Task: estimate the r²SCAN+rVV10, harmonic result for 2H-MoTe₂ [No. 194].
Answer: r2SCAN minimum phonon frequency ω_min over cell-doubling modes (< 0 if imaginary) 17 1/cm, highest zone-centre mode frequency from r²SCAN, neglecting LO–TO splitting 293 1/cm, softest optical mode frequency at the Γ point (r2SCAN, negative for an unstable mode) 24 1/cm, average phonon frequency ⟨ω⟩ calculated with r2SCAN 159 1/cm, vibrational zero-point energy at the r²SCAN level 29.6 meV atom⁻¹ and high-to-low edge ratio of the lowest-lying vibrational band gap at the r2SCAN level (1 if no gap opens) 1.25
In experiments on it, the highest zone-centre phonon is 290 cm⁻¹ (micro-Raman).

Task: estimate the r²SCAN+rVV10, harmonic result for tin telluride (SnTe₂) [No. 164] (remark: relaxed again to a c axis 15% longer than its try's).
Answer: r2SCAN minimum phonon frequency ω_min over cell-doubling modes (< 0 if imaginary) 20 1/cm, highest zone-centre mode frequency from r²SCAN, neglecting LO–TO splitting 186 1/cm, softest optical mode frequency at the Γ point (r2SCAN, negative for an unstable mode) 88 1/cm, average phonon frequency ⟨ω⟩ calculated with r2SCAN 96 1/cm, vibrational zero-point energy at the r²SCAN level 17.8 meV atom⁻¹ and high-to-low edge ratio of the lowest-lying vibrational band gap at the r2SCAN level (1 if no gap opens) 1

Q: What does r²SCAN+rVV10, harmonic give for stannite Cu2ZnSiTe4 [I-42m]?
A: The r2SCAN minimum phonon frequency ω_min over cell-doubling modes (< 0 if imaginary) is 39 1/cm, the highest zone-centre mode frequency from r²SCAN, neglecting LO–TO splitting is 352 1/cm, the softest optical mode frequency at the Γ point (r2SCAN, negative for an unstable mode) is 55 1/cm, the average phonon frequency ⟨ω⟩ calculated with r2SCAN is 149 1/cm, the vibrational zero-point energy at the r²SCAN level is 27.7 meV atom⁻¹ and the high-to-low edge ratio of the lowest-lying vibrational band gap at the r2SCAN level (1 if no gap opens) is 1.71.

Task: estimate the r²SCAN+rVV10, harmonic result for ScHf₃Zr₂CuTe₂ [No. 152].
Answer: r2SCAN minimum phonon frequency ω_min over cell-doubling modes (< 0 if imaginary) 40 1/cm, highest zone-centre mode frequency from r²SCAN, neglecting LO–TO splitting 249 1/cm, softest optical mode frequency at the Γ point (r2SCAN, negative for an unstable mode) 67 1/cm, average phonon frequency ⟨ω⟩ calculated with r2SCAN 147 1/cm, vibrational zero-point energy at the r²SCAN level 27.3 meV atom⁻¹ and high-to-low edge ratio of the lowest-lying vibrational band gap at the r2SCAN level (1 if no gap opens) 1